With r²SCAN+rVV10, we obtain for Li$_2$MnGeO$_4$ [Pmn2$_1$, No. 31] an atomic volume of 10.9 Å³/atom.
With r2SCAN, we obtain for Hf$_5$Sn$_2$Te$_3$S$_9$ [Cm, No. 8] an atomic volume of 28.0 Å³/atom.
Calculations on AgYS2 [I41md] with PBE yield an atomic volume of 22.3 Å³/atom.
Calculations on thallium zirconium sulfide (Tl$_4$ZrS$_4$) [Cc, No. 9] with PBE yield an atomic volume of 32.6 Å³/atom. As measured, Tl4ZrS4 (P-1) has a volume of 26.31 Å³/atom (296 K, diffraction).
With r2SCAN, we obtain for CdI2-type TiCl$_2$ an atomic volume of 23.1 Å³/atom.
Calculations on rubidium indium tin iodide (RbInSnI$_6$) [Imma, No. 74] with r²SCAN+rVV10 yield an atomic volume of 51.8 Å³/atom.
With r²SCAN+U, we obtain for lithium zinc chromium fluoride (LiZnCrF$_6$) [P312, No. 149] an atomic volume of 11.1 Å³/atom.
Calculations on the Mn-Rh-Zn compound MnRhZn [Imm2, No. 44] with r2SCAN yield an atomic volume of 13.8 Å³/atom.
Calculations on rubidium thallium telluride (RbTlTe) [P31m, No. 157] with r²SCAN+rVV10 yield an atomic volume of 38.8 Å³/atom.
Calculations on Mn$_2$Pt$_3$(CN)$_6$ [C2/m, No. 12] with r2SCAN yield an atomic volume of 12.8 Å³/atom.
With PBE, we obtain for Eu2NbMoN4 [Pmma] an atomic volume of 12.5 Å³/atom.
Calculations on ytterbium bismuth oxide (YbBiO$_4$) [P2/c, No. 13] with r2SCAN yield an atomic volume of 12.7 Å³/atom.
Calculations on cesium rubidium magnesium germanide (CsRbMgGe$_4$) [F$\bar{4}$3m, No. 216] with r2SCAN yield an atomic volume of 31.7 Å³/atom.
With PBE, we obtain for YB$_3$C$_3$ [Pmma, No. 51] an atomic volume of 10.7 Å³/atom.
Calculations on mercury aluminum bromide (Hg$_3$AlBr$_4$) [P$\bar{1}$, No. 2] with r²SCAN+D4 yield an atomic volume of 31.9 Å³/atom.
With r2SCAN, we obtain for ThCr2Si2-type SrCo$_2$Si$_2$ an atomic volume of 16.5 Å³/atom.